DFT results

At the PBEsol level, Mg2Zn3S4Se [R3m] (remark: without LO-TO splitting) shows a highest zone-center phonon frequency of 393 cm-1.
According to r2SCAN, KAgHfF6 [P312] (remark: without LO-TO splitting) has a highest zone-center phonon frequency of 577 cm-1.
At the LDA level, CuNi4Sc [F-43m] (remark: without LO-TO splitting) shows a highest zone-center phonon frequency of 428 cm-1.
At the MACE-MPA-0 (machine-learned potential) level, Al2AuNb [P4/mmm] (remark: without LO-TO splitting) shows a highest zone-center phonon frequency of 284 cm-1.
At the r2SCAN level, calcium dichloride (CaCl2) [P42/mnm] (remark: without LO-TO splitting) shows a highest zone-center phonon frequency of 253 cm-1.
At the r2SCAN level, ordered In0.4Al0.6N [R3m] (+2% biaxial strain in the (0001) plane) (remark: without LO-TO splitting) shows a highest zone-center phonon frequency of 829 cm-1.
At the r2SCAN level, Ba3PCl3 [Pm-3m] (remark: without LO-TO splitting) shows a highest zone-center phonon frequency of 170 cm-1.
According to r2SCAN, Zn3MoO6 [R3] (-2% biaxial strain in the (0001) plane) (remark: without LO-TO splitting) has a highest zone-center phonon frequency of 805 cm-1.
At the PET-OMat-S (machine-learned potential) level, LaAgMgCa [F-43m] (remark: without LO-TO splitting) shows a highest zone-center phonon frequency of 197 cm-1.
At the rVV10 level, elemental bromine (Br) [P21/c] (remark: without LO-TO splitting) shows a highest zone-center phonon frequency of 223 cm-1. Measurements on Br (Cmce) find a highest zone-centre phonon of 301 cm⁻¹ (Raman spectroscopy).
At the PBEsol level, HfSc2Te4 [Cmmm] (+1% biaxial strain in the (001) plane) (remark: without LO-TO splitting) shows a highest zone-center phonon frequency of 233 cm-1.
According to PET-OMAD-S (machine-learned potential), NbCuZn2 [P4/mmm] (remark: without LO-TO splitting) has a highest zone-center phonon frequency of 231 cm-1.
According to HSE06, Ga2InAl2As5 [Cm] (+2.4% biaxial strain in the (010) plane, other dimensions held) (remark: without LO-TO splitting) has a highest zone-center phonon frequency of 344 cm-1.
According to PBEsol, NbSi3CGe3 [Amm2] (remark: without LO-TO splitting) has a highest zone-center phonon frequency of 774 cm-1.
At the PET-OMat-S (machine-learned potential) level, SbCoF6 [R-3] (remark: without LO-TO splitting) shows a highest zone-center phonon frequency of 492 cm-1.
At the r2SCAN level, Cs2P2SO5 [Imm2] (-2% biaxial strain in the (001) plane) (remark: without LO-TO splitting) shows a highest zone-center phonon frequency of 1259 cm-1.
According to PBEsol, SnPd2Ca [R-3m] (+3% uniaxial strain along [1-100]) (remark: without LO-TO splitting) has a highest zone-center phonon frequency of 232 cm-1.
According to r2SCAN, Ca2AuCuP2 [P-6m2] (-1% biaxial strain in the (10-10) plane) (remark: without LO-TO splitting) has a highest zone-center phonon frequency of 298 cm-1.
According to r2SCAN, MgPd3Au2 [P-3m1] (on the lattice of MgPd3Cu2) (remark: without LO-TO splitting) has a highest zone-center phonon frequency of 311 cm-1.
According to SevenNet-0 (machine-learned potential), GaInHf4C2 [P-6m2] (remark: without LO-TO splitting) has a highest zone-center phonon frequency of 503 cm-1.
At the HSE06 level, InNb5 [P4/mmm] (+2.4% biaxial strain in the (001) plane) (remark: without LO-TO splitting) shows a highest zone-center phonon frequency of 225 cm-1.
At the r2SCAN level, Al2MgSe4 [I-42m] (remark: without LO-TO splitting) shows a highest zone-center phonon frequency of 418 cm-1.
According to PBEsol, BiInO4 [P2/c] (+1.5% biaxial strain in the (001) plane) (remark: without LO-TO splitting) has a highest zone-center phonon frequency of 622 cm-1.
According to HSE06, Y2GeS [R-3m] (remark: without LO-TO splitting) has a highest zone-center phonon frequency of 242 cm-1.
At the SevenNet-l3i5 (machine-learned potential) level, InCoIrLu [F-43m] (remark: without LO-TO splitting) shows a highest zone-center phonon frequency of 156 cm-1.
According to PET-OMAD-S (machine-learned potential), PbHgAg2Se2Te2 [Fmm2] (remark: without LO-TO splitting) has a highest zone-center phonon frequency of 165 cm-1.
At the PBEsol level, PbCoNb [F-43m] (remark: without LO-TO splitting) shows a highest zone-center phonon frequency of 243 cm-1.
At the EAM (force field) level, CuPt2Ta [Pmmm] (remark: without LO-TO splitting) shows a highest zone-center phonon frequency of 198 cm-1.
At the PET-OMat-S (machine-learned potential) level, V4NbMo [F-43m] (remark: without LO-TO splitting) shows a highest zone-center phonon frequency of 398 cm-1.
According to MACE-MPA-0 (machine-learned potential), Ti2NAs [R3m] (remark: without LO-TO splitting) has a highest zone-center phonon frequency of 534 cm-1.
At the r2SCAN level, BiMgRb [P4/nmm] (remark: without LO-TO splitting) shows a highest zone-center phonon frequency of 245 cm-1.
At the SevenNet-l3i5 (machine-learned potential) level, Mg2Cd4Se3STe2 [C2] (remark: without LO-TO splitting) shows a highest zone-center phonon frequency of 293 cm-1.